Simulation summary

Calculations on rock-salt ZrC (Fm-3m) with rev-vdW-DF2 yield a bulk modulus of 229 GPa. When it is measured, the bulk modulus is 227.9 GPa (NaCl type). With r2SCAN, we obtain for cubic barium tin oxide (Pm-3m) a cohesive energy of 5.23 eV per atom. Calculations on Cs3As (P63cm) (on the r2SCAN+rVV10 structure) with LC-ωPBE yield a calculated least direct gap of 4.78 eV. Calculations on wurtzite ZnS (P63mc) with BEEF-vdW yield a volume of 20.5 Å³/atom. When ZnS (P63mc) is measured, the volume is 19.81 Å³/atom (diffraction). With AM05, we obtain for InSb2Se4Br (C2/m) a lattice constant a of 21.163 Å, a lattice constant b of 4.003 Å, a lattice constant c of 12.220 Å and a cell angle β of 120.28 degrees. Experiment gives it a = 20.772, b = 4.002, c = 11.939 Å (293 K, X-ray diffraction, on the paper's own axes). Calculations on chalcopyrite copper iron disulfide with r2SCAN yield an energy of formation of -0.54 eV/atom. In experiments on CuFeS2 (I-42d), the formation enthalpy is -193.6 kJ/mol (298.15 K). Calculations on hcp dysprosium with MS2 yield an elastic constant C33 of 88.6 GPa, an elastic constant C44 of 26.3 GPa and an elastic constant C66 of 26.7 GPa. Measurements on it find a C33 of 78.7 GPa (hcp, single crystal, 298 K), a C44 of 24.27 GPa (α, hcp, single crystal, 298 K, adiabatic) and a C66 of 26.4 GPa (hexagonal, single crystal, 4.2 K). Calculations on BaIn2O4 (P21/c) with LDA yield a volume of 14.2 Å³/atom. When it is measured, the volume is 14.68 Å³/atom (diffraction). Calculations on niobium(V) iodide (P-1) with BEEF-vdW yield an energy of formation of -0.44 eV/atom. Experiment gives NbI5 (phase not stated) a formation enthalpy of -64.7 kcal/mol (298 K). With revPBE, we obtain for HfMo2 (Fd-3m) a net moment of 0.00 μB/atom. With HSE06, corrected for spin-orbit coupling, we obtain for tetragonal lead titanium oxide a calculated band gap of 3.19 eV. With vdW-DF2, we obtain for kyawthuite (bismuth antimonate) (remark: without LO-TO splitting) a top optical phonon of 656 cm-1. Experimentally, it has a highest zone-centre phonon of 783 cm⁻¹ (powder, Raman). With LAK, we obtain for Mn2O3 (Pbca) (remark: in its own antiferromagnetic order) a net moment of 0.00 μB/atom. Calculations on ilmenite cobalt metatitanate with r2SCAN0 yield a volume of 10.2 Å³/atom. In experiments on it, the volume is 10.31 Å³/atom (diffraction). With PBEsol, we obtain for nickel sulphate (Cmcm) a calculated band gap of 1.00 eV. With rVV10, we obtain for Tl2BiP2S7 (C2/c) an energy of formation of -0.40 eV/atom. With PET-OMat, harmonic, on a structure that the potential relaxed and DFT didn't, we obtain for zinc-blende InSb (F-43m) a TO phonon at Γ of 161 cm⁻¹. Measurements on it find a zone-centre TO phonon of 22 meV. Calculations on KCu3S2 (C2/m) with HSEsol yield a calculated least direct gap of 1.56 eV. In experiments on it, the band gap is 1.46 eV (powder, UV-vis absorption). Calculations on europium titanium oxide (Pm-3m) with HSEsol yield an elastic constant C33 of 390 GPa, an elastic constant C44 of 123 GPa and an elastic constant C66 of 123 GPa. When EuTiO3 (Pm-3m) is measured, the C44 is 116.3 GPa (cubic perovskite, single crystal, 288 K, resonant ultrasound spectroscopy). Calculations on SrMgSnSe4 (Fdd2) with vdW-DF3-opt2 yield an energy of formation of -1.11 eV/atom. With MS2, we obtain for zircon-type terbium orthovanadate an isotropic shear modulus of 50.0 GPa, an isotropic Young's modulus of 134 GPa, an isotropic Poisson's ratio of 0.341, an elastic constant C11 of 246 GPa, an elastic constant C12 of 52.9 GPa and an elastic constant C13 of 93.9 GPa. In experiments on TbVO4 (I41/amd), the C11 is 240 GPa and the C12 is 55 GPa. With LAK, we obtain for alpha-disodium tetraborate a volume of 11.1 Å³/atom. Measurements on it find a volume of 11.34 Å³/atom (298 K, diffraction). With HSE06+D3, we obtain for Sc5Pb3 (P63/mcm) a volume of 22.8 Å³/atom. When it is measured, the volume is 23.90 Å³/atom (diffraction). Calculations on manganese thiophosphate (C2/m) with SCAN yield a spin moment of Mn of 4.34 μB. In experiments on MnPS3 (C2/m), the ordered moment is 4.43 μB (monoclinic layered, antiferromagnetic, for Mn, neutron powder diffraction).